Simulation summary

With DFT-r2SCAN, we obtain for Mg3ZnSe2Te2 (space group R3m) a volume of 28.7 Å³/atom.
With MS1, we obtain for CsKLi₂ZrTe₄ (space group P2, no. 3) a volume of 38.1 Å³/atom.
With CHGNet 0.3.0 (machine-learned potential), we obtain for TaMo5 (space group P2/m) (-1% uniaxial strain along [100]) a volume of 16.2 Å³/atom.
Calculations on CdZnTe2 (space group P-4m2) with DFT-PBEsol yield a volume of 30.9 Å³/atom.
With DFT (LDA), we obtain for BaCaBiH (space group P6̄m2, no. 187) a volume of 27.3 Å³/atom.
Calculations on molybdenum monocarbide (MoC) (space group Cmcm, no. 63) (at 4 GPa) with DFT-r2SCAN yield a volume of 10.9 Å³/atom.
Calculations on CaMgSF₂ (space group P4mm, no. 99) with DFT-PBEsol yield a volume of 16.0 Å³/atom.
With DFT-r2SCAN, we obtain for Lu₅ScTaO₁₂ (space group P1, no. 1) a volume of 12.5 Å³/atom.
Calculations on TlHfS2Cl (space group P21/m) (-1.5% uniaxial strain along [010]) with DFT-r2SCAN yield a volume of 26.5 Å³/atom.
In the lab, Ag2CO3 (P21/m) at ambient pressure shows a volume of 12.57 Å³/atom (diffraction). Calculations on monoclinic disilver carbonate (at 8 GPa) with DFT-r2SCAN yield a volume of 11.2 Å³/atom.
Calculations on InGa₂PSb₂ (space group P3m1, no. 156) (at 2 GPa) with r²SCAN+SOC yield a volume of 27.0 Å³/atom.
With DFT-r2SCAN, we obtain for LiCo₆P₄ (space group P6̄m2, no. 187) a volume of 10.9 Å³/atom.
Calculations on Ba3Lu2Se6 (space group I4/mmm) with DFT-PBEsol yield a volume of 31.8 Å³/atom.
Calculations on NaAgS (space group Cmme, no. 67) with PBEsol+D3(BJ) (remark: doubtful: it relaxed to a cell whose proportions differ from the given one's by over 8%) yield a volume of 21.9 Å³/atom.
As measured, unstrained Ba3In2O6 (I4/mmm) has a volume of 17.33 Å³/atom (diffraction). With BEEF-vdW, we obtain for Ba3In2O6 (space group I4/mmm) (+1% biaxial strain in the (110) plane) a volume of 18.4 Å³/atom.
With mBEEF, we obtain for Sc₃Au₂Pt (space group P4/mmm, no. 123) a volume of 18.7 Å³/atom.
With DFT-PBEsol, we obtain for CGe (space group C2/m, no. 12) a volume of 12.0 Å³/atom.
Calculations on Li₂InAlSe₃S (space group Cm, no. 8) with DFT-r2SCAN yield a volume of 23.5 Å³/atom.
Calculations on Sr3SSe2 (space group Immm) with PET-OMat-S (machine-learned potential) yield a volume of 30.1 Å³/atom.
Calculations on ScAgO₂ (space group P6₃/mmc, no. 194) (at 12 GPa) with DFT-PBEsol yield a volume of 12.6 Å³/atom.
With DFT-r2SCAN, we obtain for Li3Lu2ScPt3Pb3 (space group Imm2) a volume of 18.6 Å³/atom.
In experiments on unstrained SiC (6-layer polytype, P63mc), the volume is 10.36 Å³/atom (diffraction). Calculations on 6H-carborundum (biaxially strained by +0.5% in the (101̄0) plane) with DFT-PBEsol yield a volume of 10.4 Å³/atom.
With DFT-r2SCAN, we obtain for Ti₂N₂O (space group I4/mmm, no. 139) a volume of 14.1 Å³/atom.
Calculations on TlCdRhCl₆ (space group P312, no. 149) (biaxially strained by +1% in the (101̄0) plane) with PET-OMAD-S (machine-learned potential) yield a volume of 27.7 Å³/atom.